First-principles data

Ni$_{2}$VGa (#225) | PET-OMATPES (a learned potential that was trained on r²SCAN), at its own relaxed structure and not DFT's | atomic volume: 11.8 Å3/atom; vs expt.: volume = 12.23 Å³/atom (diffraction)
CdGeP$_{2}$ chalcopyrite | B3LYP | atomic volume: 23.5 Å3/atom; vs expt.: volume = 22.15 Å³/atom (diffraction)
rutile CrO2 (P42/mnm) | HSE06 | atomic volume: 9.3 Å3/atom; vs expt.: volume = 9.50 Å³/atom (diffraction)
rock-salt AgBr (#225) | PET-OMATPES (a learned potential that was trained on r²SCAN), at its own relaxed structure and not DFT's | atomic volume: 24.2 Å3/atom; vs expt.: volume = 24.07 Å³/atom (diffraction)